Calculated properties

Formula & Space group & Case & observed & Theory & Remark & Result \\
\hline
Nb5Cu2 & No. 139 & - & - & MACE-MPA-0 (machine-learned potential) & - & stiffness matrix element C44 30.15 GPa; VRH Poisson's ratio 0.384; aggregate compressional wave velocity VP 5.231 km s⁻¹; transverse sound velocity vt of the polycrystalline aggregate 2.270 km s⁻¹; elastic Debye temperature θD 299.1 K \\
CsLiOsO4 & I-4 & - & - & r²SCAN & - & CBM effective mass 8.88 m0 \\
ScBiO4 & No. 65 & - & - & GW (G0W0@HSE06) & - & strong-absorption onset (α = 10 μm⁻¹) 3.713 eV; 589 nm reflectivity 13.88 %; n(589 nm) 2.188; absorption index k at 589 nm 0.000; n(193 nm) 2.097; absorption index k at 193 nm 0.466 \\
Sr2RhCoSi2 & No. 115 & +3.6% biaxial strain in the (001) plane & - & revTPSS & - & DOS near EF (about ±0.2 eV) 0.697 states/eV per atom \\
TiCoSi & Pnma & at 4 GPa & - & LDA & - & DOS near EF (about ±0.4 eV) 0.754 states/eV per atom \\
C12H36Cl12O6S6Tc3 & No. 2 & at 3 GPa & - & DD-RSH-CAM & - & largest single-site spin moment (m_max) 2.663 μB \\
CsMg2Ca2As3 & Pmmm & - & - & r²SCAN & - & formation energy -1.0 eV per atom \\
Cr5Ir & No. 123 & - & - & r²SCAN & doubtful & mean atomic volume 13 Å³ per atom \\
CoWSb2 & No. 194 & - & - & PET-OMat-S (machine-learned potential) & - & stiffness matrix element C44 106.0 GPa; VRH Poisson's ratio 0.328; aggregate compressional wave velocity VP 4.335 km s⁻¹; transverse sound velocity vt of the polycrystalline aggregate 2.193 km s⁻¹; elastic Debye temperature θD 276.2 K \\
C15 TaCo2 & Fd-3m & - & volume = 12.59 Å³/atom (diffraction) & PET-OMat-S (machine-learned potential) & - & mean atomic volume 13 Å³ per atom \\
Co5AlCu & No. 107 & - & - & PBEsol & - & theoretical density 8.412 g/cc; average nearest-neighbor distance 2.424 Å; length of lattice vector a 2.562 Å; c-axis length 23.16 Å; avg. NN distance at the Al site (12 neighbors) 2.504 Å \\
RbMoTeO6 & No. 163 & - & - & PBEsol & - & mean atomic volume 17 Å³ per atom \\
VWSiC3 & P3m1 & - & - & PET-MAD-S 1.6 (machine-learned potential) & without LO-TO splitting & top zone-centre optical mode 769 cm^-1 \\
BaScRhO6 & P-31c & - & - & BEEF-vdW & doubtful: the average over energy may be far from the value at the Fermi level itself, and can even change the other way & spin polarization P close to the Fermi level 23.88 % \\
LuCuZnAs2 & P3m1 & - & - & HSEsol & - & calculated energy band gap 0.5 eV \\
Sr2Ni3Ag4 & Fmmm & - & - & HSE06 & - & calculated energy band gap 0.0 eV \\
NiTeO & No. 129 & - & - & LDA & doubtful: it includes the strain energy of another functional's geometry & formation energy -0.5 eV per atom \\
MgTaCo2 & No. 225 & - & - & MACE-MPA-0 (machine-learned potential) & - & mean atomic volume 14 Å³ per atom \\
Pd9Ni2Au & No. 123 & - & - & EAM (force field) & - & Hill shear modulus 48.24 GPa; Young's modulus E in the Hill approximation 133.1 GPa; stiffness matrix element C11 220.9 GPa; stiffness matrix element C12 166.0 GPa; stiffness matrix element C13 164.7 GPa; stiffness matrix element C33 216.6 GPa \\
Mn2C & No. 58 & - & - & v2-sregTM & - & magnetic moment 1.3 Bohr magnetons per atom \\
M'-lutetium orthotantalate & No. 13 & +0.75% biaxial strain in the (010) plane & - & HSE06 & - & calculated energy band gap 5.7 eV \\
CaPdRuGe2 & No. 119 & - & - & r²SCAN & - & DOS near EF (about ±0.2 eV) 0.320 states/eV per atom \\
C10H10Cl2HgN6O2 & No. 2 & at 6 GPa & C10H10Cl2HgN6O2 (P-1) at ambient pressure: volume = 11.54 Å³/atom (298 K, diffraction) & r²SCAN+rVV10 & - & mean atomic volume 9 Å³ per atom \\
AgIn4AlSe8 & No. 111 & - & - & r²SCAN & - & length of lattice vector a 5.840 Å; c-axis length 11.69 Å; theoretical density 5.108 g/cc; average nearest-neighbor distance 2.516 Å \\